First-principles data

According to OFR2, Na2TeCl4Br2 (I4/mmm) has a mean atomic volume of 27.9 Å3/atom. At the PET-OMat-S (machine-learned potential) level, the Ti-Ta-Co-Cu compound TiTa3Co7Cu (P3m1) shows a mean atomic volume of 12.7 Å3/atom. At the DFT (r2SCAN) level, Zr2CoSb (zirconium cobalt antimonide) (P21/m) shows a ΔH_f of -0.57 eV per atom. At the vdW-DF2 level, NaCdI3 (sodium cadmium iodide) (R-3) ((0001)-plane biaxial strain: -1%) shows a calculated minimum vertical band gap of 1.794 eV. According to DFT (PBEsol), NbN (niobium nitride) (I41md) has a second-order elastic constant C33 of 654.8 GPa, a second-order elastic constant C44 of 227.8 GPa, a polycrystalline Poisson's ratio ν (Hill average) of 0.204, a longitudinal wave speed c_L in a polycrystal of 8.982 km/s, a transverse sound velocity v_t of the polycrystalline aggregate of 5.477 km/s and a Θ_D (elastic) of 818.5 K. Measurements on NbN (hexagonal epsilon-NbN, P63/mmc) find a Poisson's ratio of 0.272 (ceramic, 300 K, ultrasonic interferometry), a longitudinal speed of sound of 8.77 km/s (ceramic, 300 K, ultrasonic interferometry), a transverse speed of sound of 4.91 km/s (ceramic, 300 K, ultrasonic interferometry) and a Debye temperature of 738 K (ceramic, 300 K, from elastic constants, ultrasonic interferometry). According to PET-OMAD-S (machine-learned potential), the Ag-In-Sn compound Ag6InSn (P-6m2) has a ΔH_f of -0.05 eV per atom. According to DFT (PBEsol), AuSbO2 (P63/mmc) (remark: without LO-TO splitting) has an ω_max(Γ) of 605 1/cm. At the MEAM (force field) level, L10 FePd (P4/mmm) shows a mean atomic volume of 13.7 Å3/atom.